DFT results

trigonal Li3C2N3O (space group P3m1); HSE06 hybrid DFT; calculated energy gap 4.10 eV
MgO (space group Fm-3m); HSE06 hybrid DFT; calculated energy gap 6.54 eV; vs experimental value: band gap = 7.8 eV
cubic RhCa (space group Pm-3m); r2SCAN meta-GGA; calculated energy gap 0.00 eV
triclinic SnTl4Se3S (space group P-1); r²SCAN+rVV10; calculated energy gap 1.30 eV
Ni3Sn4 (space group C2/m); DFT (PBE); calculated energy gap 0.00 eV; vs experimental value: band gap = 0 eV (metallic, no gap)
monoclinic Th2CaI6 (space group C2/m); HSE06 hybrid DFT; calculated energy gap 0.80 eV
orthorhombic RhZrGe (space group Pnma); r2SCAN meta-GGA; calculated energy gap 0.00 eV
orthorhombic Mn2C (space group Pnnm); r2SCAN meta-GGA; calculated energy gap 0.00 eV